DFT results

1. BeMg2N6Si3 in No. 1: AFQMC on the volume (with the RPA's size correction) volume from auxiliary-field quantum Monte Carlo 9.84 Å³ per atom, relative change in cell volume on going from DFT to auxiliary-field QMC 0.6 %, bulk modulus from auxiliary-field quantum Monte Carlo 201 GPa
2. scandium arsenate in No. 88: AFQMC on the volume (with the RPA's size correction) volume from auxiliary-field quantum Monte Carlo 10.24 Å³ per atom, relative change in cell volume on going from DFT to auxiliary-field QMC -0.8 %, bulk modulus from auxiliary-field quantum Monte Carlo 176 GPa
3. ordered Mg0.25Zn0.75O in No. 221: AFQMC on the volume (with the RPA's size correction) volume from auxiliary-field quantum Monte Carlo 9.70 Å³ per atom, relative change in cell volume on going from DFT to auxiliary-field QMC 0.8 %, bulk modulus from auxiliary-field quantum Monte Carlo 144 GPa
4. actinium magnesium titanium oxide (Ac2MgTiO6) in No. 148: AFQMC on the volume (with the RPA's size correction) volume from auxiliary-field quantum Monte Carlo 12.64 Å³ per atom, relative change in cell volume on going from DFT to auxiliary-field QMC -0.4 %, bulk modulus from auxiliary-field quantum Monte Carlo 159 GPa
5. AsInN4Zn2 in No. 121: AFQMC on the volume (with the RPA's size correction) volume from auxiliary-field quantum Monte Carlo 12.30 Å³ per atom, relative change in cell volume on going from DFT to auxiliary-field QMC -0.1 %, bulk modulus from auxiliary-field quantum Monte Carlo 170 GPa
6. B3N6NaRa4 in No. 229: AFQMC on the volume (with the RPA's size correction) volume from auxiliary-field quantum Monte Carlo 18.92 Å³ per atom, relative change in cell volume on going from DFT to auxiliary-field QMC -0.7 %, bulk modulus from auxiliary-field quantum Monte Carlo 62 GPa
7. zincblende beryllia: AFQMC on the volume (with the RPA's size correction and r2SCAN's curve) volume from auxiliary-field quantum Monte Carlo 6.94 Å³ per atom, bulk modulus from auxiliary-field quantum Monte Carlo 225 GPa; vs experimental value: BeO (P63mc): volume = 6.90 Å³/atom (diffraction), bulk modulus = 220.1 GPa (298 K, isothermal)
8. Be4Si2BPN8 in P1: AFQMC on the volume (with the RPA's size correction and r2SCAN's curve) volume from auxiliary-field quantum Monte Carlo 7.84 Å³ per atom, bulk modulus from auxiliary-field quantum Monte Carlo 251 GPa
9. cerium lutetium magnesium nitride (CeLu2MgN4) in No. 65: AFQMC on the volume (with the RPA's size correction) volume from auxiliary-field quantum Monte Carlo 13.72 Å³ per atom, relative change in cell volume on going from DFT to auxiliary-field QMC 1.6 %, bulk modulus from auxiliary-field quantum Monte Carlo 159 GPa
10. KCN in R3m: AFQMC on the volume (with the RPA's size correction and r2SCAN's curve) volume from auxiliary-field quantum Monte Carlo 18.76 Å³ per atom
11. rhombohedral cesium germanium triiodide: AFQMC on the volume (with the RPA's size correction and r2SCAN's curve) volume from auxiliary-field quantum Monte Carlo 43.06 Å³ per atom; vs experimental value: volume = 42.79 Å³/atom (293 K, diffraction)
12. alpha-Al2O3 in R-3c: AFQMC on the volume (with the RPA's size correction) volume from auxiliary-field quantum Monte Carlo 8.58 Å³ per atom, relative change in cell volume on going from DFT to auxiliary-field QMC 0.9 %, bulk modulus from auxiliary-field quantum Monte Carlo 250 GPa; vs experimental value: volume = 8.49 Å³/atom (298 K, diffraction), bulk modulus = 252 GPa (corundum)